Simulation summary

F substituting for O (FO) in ilmenite nickel titanium oxide (space group R3̄) (1 out of 24) was studied in DFT-HSE06 (remark: not the ground state), where its calculated largest energy gap near the Fermi level equals 3.099 eV, its calculated energy gap between occupied and unoccupied states equals 0.492 eV, its total magnetization of the cell equals 15 Bohr magnetons and its largest atomic spin magnetic moment equals 1.736 Bohr magnetons. A neutral In vacancy (site 8 of 8) in In4P3As (space group Pm) (32-atom cell) was studied in DFT-r2SCAN (remark: doubtful), where its calculated largest energy gap near the Fermi level equals 0.669 eV. Within mBJ, CaSn₂O₄ (space group Imma) is found to have a calculated largest energy gap near the Fermi level of 2.320 eV and a calculated energy gap between occupied and unoccupied states of 2.320 eV. In the lab, Cu2GaAlTe4 (alloy, I-42d) shows a band gap of 1.45 eV (nanostructure). Within HISS, Cu₂GaAlTe₄ (space group I4̄2m) is found to have a calculated largest energy gap near the Fermi level of 1.438 eV and a calculated energy gap between occupied and unoccupied states of 1.438 eV. Within DFT-HSE06, a neutral Cl-site vacancy (VCl) in BeCu₂Cl₄ (space group I4̄2m) (35-atom simulation cell) is found to have a calculated largest energy gap near the Fermi level of 2.998 eV, a calculated energy gap between occupied and unoccupied states of 1.074 eV, a total magnetization of the cell of 1 Bohr magnetons and a largest atomic spin magnetic moment of 0.174 Bohr magnetons. Cd substituting for Sc (CdSc) in thortveitite-type scandium digermanate (space group C2/m) (1 out of 6) was studied in r2SCAN+D3(BJ)-ATM, where its calculated largest energy gap near the Fermi level equals 4.403 eV and its calculated energy gap between occupied and unoccupied states equals 0.088 eV. Within DFT-PBEsol, Nb substituting for Ti (NbTi) (site 1 of 2) in Cu₂Ti₃O₈ (space group C2/m) (1 out of 6) (remark: not the ground state; doubtful) is found to have a calculated largest energy gap near the Fermi level of 0.566 eV. A neutral Cl vacancy in RbScF2Cl2 (space group P4/mmm) (24-atom cell) was studied in evGW@r2SCAN, where its calculated largest energy gap near the Fermi level equals 5.103 eV and its calculated energy gap between occupied and unoccupied states equals 3.600 eV. Pb4Cd3S5Te2 (space group P1) was studied in DFT-HSE06, where its calculated largest energy gap near the Fermi level equals 1.244 eV and its calculated energy gap between occupied and unoccupied states equals 1.244 eV. Sn substituting for Sb (6-fold site) in a sheet of Bi2Sb2S3Se3 (1 in 12) was studied in DFT-PBEsol, where its calculated largest energy gap near the Fermi level equals 0.576 eV and its calculated energy gap between occupied and unoccupied states equals 0.085 eV. Within DFT-HSE06, a neutral Pd vacancy in Na2PdO3 (space group C2/m) (36-atom cell) is found to have a calculated largest energy gap near the Fermi level of 1.169 eV, a calculated energy gap between occupied and unoccupied states of 0.411 eV, a total magnetization of the cell of 4 Bohr magnetons and a largest atomic spin magnetic moment of 0.738 Bohr magnetons. Within DFT-HSE06, the neutral Mg self-interstitial (Mgᵢ) in Mg₂AgO₆I (space group R3) (40-atom simulation cell) (remark: doubtful) is found to have a calculated largest energy gap near the Fermi level of 1.792 eV.